First-principles data

2H-tungsten telluride [P63/mmc], nanosheet, 4-layer; vdW-DF2; ionization potential (IP) 4.90 eV
Au3Ag [R-3m]; r²SCAN (remark: doubtful); DOS within ~0.4 eV of EF 0.333 states/eV per atom
CrGeTe2(10-10) surface [P-3m1], 3.6 Å slab; LDA (remark: doubtful: it includes the strain energy of another functional's geometry); γ_surf 0.61 J/m2
Hf4Ti3IrSi8 [Pm], Hf(Ti)⁰ (site 1 of 3), 32-atom host supercell; r2SCAN+rVV10; DOS within ~0.4 eV of EF 0.400 states/eV per atom
NbSiC2 [P63mc], (10-10) surface, 5.5 Å film; MACE-MPA-0 (machine-learned potential); γ_surf 1.48 J/m2
In2GaP2As(010) surface [Imm2], 6.1 Å slab; r²SCAN (remark: doubtful: it includes the strain energy of another functional's geometry); γ_surf 0.80 J/m2
GeBiSbSe4 [R3m], neutral Se vacancy (next to 3 Ge and 3 Sb), 28-atom cell, from the pure elements; rev-vdW-DF2; formation enthalpy 1.80 eV
monoclinic gallium sesquisulfide(010) surface [Cc], 12.6 Å slab; LDA; ionization potential (IP) 6.56 eV
HfMoO5 [Pm]; GGA-PBEsol; theoretical energy band gap 0.49 eV
hexagonal lanthana [P-3m1], Ce(La), on 1 of 12 sublattice sites; GGA-PBE; unit-cell parameter a 3.930 angstrom; c 6.179 angstrom; mean dopant–neighbour distance over the 7 closest atoms 2.513 angstrom; relative change in mean atomic volume -0.411 %
MgCd3O4 [Cm], (010) surface, 5.3 Å film; r²SCAN; electron affinity χ 4.33 eV
In2PSb(11-20) surface [P3m1], 6.6 Å slab; GGA-PBEsol; electron affinity χ 4.40 eV
WMoN2 [P-3m1], (10-10) surface, 9.8 Å film; r²SCAN; DOS within ~0.2 eV of EF 0.365 states/eV per atom
Li4SiO4 (tetralithium orthosilicate) [P-1], F(O) (site 2 of 4), on 1 of 16 sublattice sites; SevenNet-l3i5 (machine-learned potential); energy of substitution 1.04 eV
TaSi5C6 [P3m1], Si(Ta)⁰, 48-atom host supercell; GGA-PBE; DOS within ~0.4 eV of EF 0.124 states/eV per atom
RuRh(100) surface [C2], 5.7 Å slab; r²SCAN; DOS within ~0.2 eV of EF 1.239 states/eV per atom
monoclinic lithium sulphate(001) surface, 7.9 Å slab; SCAN; electron affinity χ 0.83 eV
SnSiGeO6 [P1], V(O)⁰ (site 5 of 6), 27-atom host supercell; GGA-PBEsol; theoretical largest spacing between adjacent energy levels near the Fermi level 2.936 eV; theoretical gap between the highest occupied and lowest unoccupied levels 2.936 eV
Mg2Cu [Fddd]; GGA-PBEsol; cell volume per atom 17.6 Å³/atom; vs measured: volume 18.22 Å³/atom (diffraction)
wurtzite ZnS [P63mc], (10-10) surface, 13.3 Å film; GGA-PBE; electron affinity χ 3.84 eV; vs measured: ZnS (cubic, F-43m): electron affinity 3.9 eV (298 K)
L10 NiFe [P4/mmm]; GGA-PBE; total magnetic moment per atom 1.60 μB/atom; vs measured: Fe0.5Ni0.5 (alloy, Fm-3m): saturation moment per atom 1.69 μB (experimental value quoted from Swartzendruber et al.)
K [Im-3m], (001) surface, 10.4 Å film; PET-OMat-S (machine-learned potential); γ_surf 0.08 J/m2; vs measured: K (bcc, Im-3m): mean surface energy 0.149 J/m²
BiSbS2I2 [Pmc21], nanosheet, 2-layer; HSE; theoretical energy band gap 2.27 eV
NbWMo2Ge4Si4 [P1]; AM05; DOS within ~0.4 eV of EF 0.260 states/eV per atom; ΔH_mix relative to WMoGe2Si2 (Cm) and NbMoGe2Si2 (Cm) -0.347 meV/atom